Calculated properties

cubic Sn5C3 (P-43m)
functional: vdW-DF-C09
formation energy: 1.0 eV atom⁻¹

rhombohedral ScSb3Se3Te3 (R3m)
functional: SevenNet-0+D3(BJ) (machine-learned potential)
elastic stiffness constant C44: 9.04 GPa
ν (Hill average): 0.375

wurtzite zinc sulfide
functional: PBE
cell parameter a: 3.846 Å
unit cell dimension c: 6.308 Å
crystallographic density Dx: 4.004 g/cc
average nearest-neighbour interatomic distance: 2.357 Å
min. Zn–1NN distance: 2.357 Å
maximum first-shell Zn–neighbour separation r_max: 2.362 Å
measured: a = 3.819, c = 6.247 Å (wurtzite), density 4.09 g/cm³ (wurtzite 2H, X-ray density)

B1 scandium nitride
functional: WC
cell volume per atom: 11 Å³/atom
measured: volume 11.39 Å³/atom (diffraction)

rhombohedral Ca3AsPO8 (R3m)
functional: SevenNet-0 (machine-learned potential)
formation energy: -2.6 eV atom⁻¹

NiZnSn2 (P-3m1), -2% biaxial strain in the (0001) plane
functional: LDA
remark: doubtful
energy difference ΔE with respect to the unstrained lattice: 10.32 meV per atom

orthorhombic calcium plumbate (Pbam)
functional: SCAN
remark: doubtful: it includes the strain energy of another functional's geometry
formation energy: -2.4 eV atom⁻¹

orthorhombic ordered PtGe0.5Si0.5 (Pmc2_1), -1.5% uniaxial strain along [010]
functional: LDA
electronic DOS in a window of about ±0.4 eV centered on the Fermi energy: 0.247 states/eV per atom
energy difference ΔE with respect to the unstrained lattice: 2.175 meV per atom
uniaxial stress σ (positive in tension): -2.709 GPa

CdZnSSe (P3m1)
functional: CHGNet 0.3.0+D3(BJ) (machine-learned potential)
elastic stiffness constant C44: 9.10 GPa
ν (Hill average): 0.391
longitudinal sound speed in the polycrystalline material: 3.953 km s⁻¹
shear sound speed (polycrystalline): 1.674 km s⁻¹
Debye characteristic temperature from elastic data: 195.7 K

monoclinic CoNiAu2Sn4 (P2/m), +3% biaxial strain in the (100) plane, other dimensions held
functional: LAK
electronic DOS in a window of about ±0.2 eV centered on the Fermi energy: 0.470 states/eV per atom

triclinic Sc2GaAl3N6 (P-1)
functional: LAK
remark: doubtful: it includes the strain energy of another functional's geometry
relative energy vs. the C2/m ordering with 57% heteroatomic pairs: -30.74 meV per atom

monoclinic HfWV2Si4 (Pm)
functional: PBE
electronic DOS in a window of about ±0.2 eV centered on the Fermi energy: 0.722 states/eV per atom
spin polarization ratio near the Fermi energy: -3.36 %
maximum atom-resolved spin moment: 0.623 μB

ZrVSe4 (P4/mmm)
functional: PBEsol
remark: doubtful
electronic DOS in a window of about ±0.2 eV centered on the Fermi energy: 0.469 states/eV per atom
spin polarization ratio near the Fermi energy: 50.07 %

tetragonal BaAu2Se2 (I4/mmm)
functional: PBE
cell volume per atom: 25 Å³/atom

tetragonal Fe2Co5Ni (P4/mmm), +2% uniaxial strain along [001], other dimensions held
functional: PBEsol
average nearest-neighbour interatomic distance: 2.444 Å
min. Ni–1NN distance: 2.444 Å
maximum first-shell Ni–neighbour separation r_max: 2.476 Å

tetragonal InNaO (P4/mmm)
functional: PBEsol
formation energy: -1.0 eV atom⁻¹